DFT results

[LDA] P3Sb (space group #6): bulk elastic modulus = 56 GPa
[SevenNet-l3i5 (machine-learned potential)] WSiC2 (space group #6): bulk elastic modulus = 257 GPa
[SevenNet-0 (machine-learned potential)] BaRhAgIn2 (space group I4mm) (remark: doubtful: it relaxed to a cell whose proportions differ from the given one's by over 8%): bulk elastic modulus = 52 GPa
[r2SCAN] cubic perovskite cesium tin fluoride: bulk elastic modulus = 48 GPa
[SevenNet-0 (machine-learned potential)] HgGeO3 (space group #12) (remark: doubtful: it relaxed to a cell whose proportions differ from the given one's by over 8%): bulk elastic modulus = 100 GPa
[PET-OMat-S (machine-learned potential)] MgY2NiCd (space group #65): bulk elastic modulus = 56 GPa
[PBEsol] InGaS2 (space group #123): bulk elastic modulus = 71 GPa
[MACE-MPA-0 (machine-learned potential)] C11b niobium disilicide: bulk elastic modulus = 167 GPa [experiment: NbSi2 (P6222): bulk modulus 191.5 GPa (single crystal, resonant ultrasound spectroscopy)]
[r2SCAN] Pb2SSe (space group #12): bulk elastic modulus = 54 GPa
[PBEsol] rutile SnO2 (space group P42/mnm): bulk elastic modulus = 182 GPa [experiment: bulk modulus 205 GPa]
[LDA] YB6 (space group Pm-3m): bulk elastic modulus = 187 GPa [experiment: bulk modulus 165.9 GPa (cubic CaB6-type, 300 K, synchrotron X-ray diffraction in diamond anvil cell)]
[SevenNet-0 (machine-learned potential)] WC-type tantalum carbide, pressurized to 3 GPa: bulk elastic modulus = 293 GPa [experiment: TaC (Fm-3m) at ambient pressure: bulk modulus 330 GPa (298 K, isothermal)]